Simulation summary

According to EAM (force field), W3Mo [R-3m] (+3.6% biaxial strain in the (11-20) plane, other dimensions held) has an energy relative to the unstrained cell of 79.88 meV/atom and a mean in-plane stress, positive in tension of 20.61 GPa.

According to LDA (VWN), PbSSnTe [#160] (remark: doubtful: the gap is so narrow that the bands may be crossed or inverted) has a theoretical band gap of 0.1 eV.

According to LDA, BiO6RuSr2 [#225] (remark: not the ground state; doubtful: it includes the strain energy of another functional's geometry) has a formation energy of -2.2 eV/atom.

According to GGA-PBEsol, CoNiSn2 [Pmc21] (on the lattice of CoNiGe2) has a density of states within about 0.2 eV of the Fermi level of 0.336 states/eV per atom.

According to PBE0@PBE, As2Ga3InP2 [#25] (biaxial ε∥ = -0.5%, (001) plane) has a theoretical band gap of 2.1 eV.

At the PET-OMat-S (machine-learned potential) level, FeSi-type RuSi [#198] shows a bulk modulus of 192 GPa.

At the HSE06@PBE level, KRbSn2O3 [R-3m] shows a theoretical smallest direct gap of 1.547 eV.

According to GGA-PBE, hexagonal GaN (remark: without LO-TO splitting) has a highest zone-center phonon frequency of 656 cm-1. Experimentally, GaN (P63mc) has a highest zone-centre phonon of 692 cm⁻¹ (300 K, inelastic x-ray scattering).